DFT results

WC run on Zr2SSe2Te, sheet finished: work function = 5.1 eV
GW (G₀W₀@PBEsol) run on Al4 As2 P1 Sb1 [Pm] finished: theoretical band gap = 1.6 eV
LDA run on PZT 50/50 [Fm-3m] (remark: doubtful: it includes the strain energy of another functional's geometry) finished: formation energy = -2.7 eV per atom
BLYP run on TaNbN2 [P3m1], at 10 GPa finished: theoretical band gap = 0.0 eV
MACE-MPA-0 (machine-learned potential) run on Ba2PdO3 (barium palladium oxide) [Immm], biaxially strained by +3% in the (001) plane finished: volume = 19 Å³ per atom; vs experiment: unstrained Ba2PdO3 (Immm): volume = 17.39 Å³/atom (diffraction)
GGA-PBE run on hexagonal Ni2In [P63/mmc] finished: formation energy = 0.0 eV per atom
CHGNet 0.3.0 (machine-learned potential) run on F1 O2 Sb1 [P4/mmm] finished: volume = 15 Å³ per atom
GGA-PBEsol run on MgCdZn2O4 [P3m1], +2.25% uniaxial strain along [11-20], other dimensions held finished: hole mass (harmonic mean over directions) = 0.458 m_e, energy relative to the unstrained cell = 3.175 meV/atom, uniaxial stress, positive in tension = 3.623 GPa
HSEsol run on lead tetrafluoride [I4/mmm] finished: theoretical band gap = 3.6 eV
EAM (force field) run on Fe-Ag compound FeAg3 [Pm-3m] (remark: not the ground state) finished: shear modulus (Hill average) = 46.62 GPa, Young's modulus (Hill average) = 125.1 GPa, elastic constant C11 = 169.0 GPa, elastic constant C12 = 113.1 GPa, elastic constant C44 = 65.69 GPa, Poisson's ratio (Hill average) = 0.342
PBE+D3(BJ) run on Mg10TlAl [C2] finished: theoretical band gap = 0.0 eV
MACE-MPA-0 (machine-learned potential) run on C1 N2 Nb2 Ta1 [Imm2], biaxially strained by -3% in the (001) plane finished: volume = 11 Å³ per atom
PBE+D3(BJ) run on Janus PtSSe [P3m1], P3m1 order with 50% unlike pairs finished: volume = 18 Å³ per atom
PET-OMat-S (machine-learned potential) run on Ta-Nb-Mo compound TaNbMo2 [C2/m] (remark: without LO-TO splitting) finished: highest zone-center phonon = 236 cm⁻¹
GGA-PBEsol run on alpha-quartz beryllium fluoride finished: volume = 12 Å³ per atom; vs experiment: volume = 11.21 Å³/atom (100 K, diffraction)
PET-MAD-S 1.6 (machine-learned potential) run on Rb2HgBiF6 (rubidium mercury bismuth fluoride) [Fm-3m] finished: formation energy = -2.4 eV per atom